We ran AM05 on PtPd2Sc3Li3Si3 (space group Imm2, No. 44) (remark: doubtful: it includes the strain energy of another functional's geometry) and found that its enthalpy of formation is -0.84 eV atom⁻¹.
We ran r2SCAN meta-GGA on Ti2MoNi (space group Fm-3m) and found that its enthalpy of formation is -0.28 eV atom⁻¹.
We ran SevenNet-l3i5 (machine-learned potential) on TaNi5 (space group P-62m) and found that its cell volume per atom is 11.8 Å^3/atom.
We ran PBEsol+DMFT on IrTi6S2 (space group P-62m, No. 189) and found that its largest long-lived d-shell local moment in the paramagnetic state is 0.142 μB, its largest equal-time local magnetic moment of any d shell is 1.624 μB and its ratio of the quasiparticle effective mass to the band mass is 1.194.
When LaKSiSe2S2 (space group P21, No. 4) is calculated with MACE-MPA-0 (machine-learned potential), the bulk modulus K is 19 GPa.
When AlHgCsCl6 (space group P312, No. 149) is calculated with HSE06 hybrid DFT, the cell volume per atom is 32.6 Å^3/atom.
We ran DFT-LDA on ordered Ti0.5Zr0.5O2 (space group C2/m, No. 12) (remark: doubtful) and found that its effective mass of electrons is 3.46 m_0.
When Al4CuCo5 (space group P4/mmm, No. 123) (at 5 GPa) is calculated with CHGNet 0.3.0 (machine-learned potential), the cell volume per atom is 11.3 Å^3/atom.
When Al2In3PSb4 (space group C2, No. 5) is calculated with GGA-PBEsol, the cell volume per atom is 29.9 Å^3/atom.
We ran r2SCAN-L on 1T-PdSe2 (space group P-3m1, No. 164) (initial structure: 1T (octahedral)) and found that its density of states within about 0.2 eV of the Fermi energy is 0.404 states/eV per atom and its average v_F is 5.155 10⁵ m/s.
We ran MS-B86bl on FeInMgCl6 (space group P312, No. 149) and found that its magnetic moment is 0.43 μB per atom.
When CuLa2P2O (space group C2/m, No. 12) is calculated with GGA-PBEsol, the cell volume per atom is 19.4 Å^3/atom.
When Zn2Cr4CP (space group P-3m1, No. 164) is calculated with HSE06 hybrid DFT (remark: doubtful: it relaxed to a cell whose proportions differ from the given one's by over 8%), the cell volume per atom is 13.7 Å^3/atom.
We ran r2SCAN meta-GGA on VTi3Si2N2 (space group P-3m1, No. 164) and found that its density of states within about 0.4 eV of the Fermi energy is 0.459 states/eV per atom.
We ran r2SCAN+D3(BJ) on C4Cl6 (space group C2/m) and found that its cell volume per atom is 25.5 Å^3/atom.
When Ni3CuHf4Ge8 (space group I-42m, No. 121) is calculated with r2SCAN meta-GGA, the enthalpy of formation is -0.49 eV atom⁻¹.
We ran r2SCAN meta-GGA on SnPbTe2 (space group P-1, No. 2) (C2/m ordering) and found that its length of lattice vector a is 4.563 Å, its unit-cell edge length b is 7.893 Å, its unit cell dimension c is 7.917 Å, its density ρ is 7.179 g/cm^3 and its mean nearest-neighbour (NN) spacing is 3.206 Å.
When InAg7 (space group Fmmm, No. 69) is calculated with DFT-LDA, the density of states within about 0.2 eV of the Fermi energy is 0.288 states/eV per atom.
We ran GFN1-xTB (tight binding) on ordered InP0.5As0.5 (space group R-3m, No. 166) and found that its C44 is 18.29 GPa, its Poisson's ratio from the Hill-averaged bulk and shear moduli is 0.349, its empirical Vickers hardness estimate is 2.514 GPa, its longitudinal acoustic velocity (polycrystalline average) is 3.805 km s⁻¹, its speed of sound (shear waves, polycrystal) is 1.831 km s⁻¹ and its Debye temperature from elastic constants is 201.7 K.
When Ag2SrSe2 (space group C2/c, No. 15) (using the SrAg2Te2 cell parameters) is calculated with r2SCAN+SOC, the calculated min. direct gap is 0.821 eV.
We ran HSE06+D3 on C5H10N2Te2 (space group C2/c, No. 15) and found that its average distance from the Te site to its 2 nearest neighbors is 2.220 Å.
When ZnCaBaP2 (space group Cmc21, No. 36) is calculated with GLLB-SC, the effective mass of electrons is 0.33 m_0.
When Ru6Ti2C (space group Fm-3m, No. 225) is calculated with DFT-LDA, the density of states within about 0.2 eV of the Fermi energy is 0.938 states/eV per atom.
When Mo2WO8 (space group P-3m1, No. 164) is calculated with HSE06 hybrid DFT (remark: doubtful: it includes the strain energy of another functional's geometry), the enthalpy of formation is -1.90 eV atom⁻¹.
We ran PET-OMAD-S+D3(BJ) (machine-learned potential) on C29H23OP (space group Cc, No. 9) (remark: doubtful: the cell isn't fully relaxed; without LO-TO splitting) and found that its maximum zone-center phonon frequency (no LO-TO splitting) is 3111 cm⁻¹.
When GaCo2Ge (space group Fm-3m, No. 225) (+0.75% uniaxial deformation along [111]) is calculated with GGA-PBEsol, the length of lattice vector a is 5.720 Å, the density ρ is 9.234 g/cm^3, the mean nearest-neighbour (NN) spacing is 2.471 Å, the minimum first-shell distance around Co is 2.471 Å, the maximum distance from Co to its first-shell neighbors is 2.496 Å and the mean lateral strain ε_lat is -0.268 %.
When Cu2Ca2AsSb (space group Ama2, No. 40) is calculated with HSE06 hybrid DFT, the calculated band gap E_g is 0.38 eV.
We ran r2SCAN meta-GGA on Ba2HfMoO6 (space group Fm-3m) (remark: doubtful: a missing or small moment may come from starting with too little spin, or none) and found that its density of states within about 0.2 eV of the Fermi energy is 0.471 states/eV per atom.
We ran GGA-PBEsol on B7NSb6 (space group I-4m2) and found that its calculated band gap E_g is 0.00 eV.
We ran r2SCAN meta-GGA on WYO4 (space group I41/a, No. 88) (at 3 GPa) and found that its calculated band gap E_g is 0.00 eV.
When ZnAs2 (P21/c) is measured, the formation enthalpy is -73.61 kJ/mol, or -0.2543 eV/atom (emf of a molten-salt cell). We ran PET-OMat-S (machine-learned potential) on ZnAs2 (space group I4122) and found that its enthalpy of formation is -0.06 eV atom⁻¹.
We ran GGA-PBEsol on MnAg2 (space group C2/m) and found that its length of lattice vector a is 8.999 Å, its unit-cell edge length b is 3.931 Å, its unit cell dimension c is 5.659 Å, its density ρ is 9.470 g/cm^3, its mean nearest-neighbour (NN) spacing is 2.759 Å and its β angle of the conventional unit cell is 108.5 °.